| formula | symmetry | case | functional | volume per atom [A^3/atom] | experiment |
|---|---|---|---|---|---|
| La9Rh2Sn3 | P-3m1, No. 164 | - | PBEsol | 31 | - |
| LaY3Ag2 | P4/mmm | - | HSE06 | 28 | - |
| CoO6PbRu | P-31c, No. 163 | - | r2SCAN | 12 | - |
| AgZn2GaS4 | Ama2 | - | PBEsol | 20 | - |
| Al3In3N3P2Sb | Pmm2, No. 25 | +0.5% isotropic strain within the (100) plane | PBEsol | 18 | - |
| C3H6N6O5 | P21/c | - | HSE06+D3(BJ) | 10 | volume 9.64 Å³/atom (173 K, diffraction) |
| Cu2S4SnZn | Aem2, No. 39 | - | r2SCAN | 20 | Cu2S4SnZn (I-4): volume 20.02 Å³/atom (293 K, diffraction) |
| CsF5FrMn | Pmmm, No. 47 | - | r²SCAN+rVV10 | 22 | - |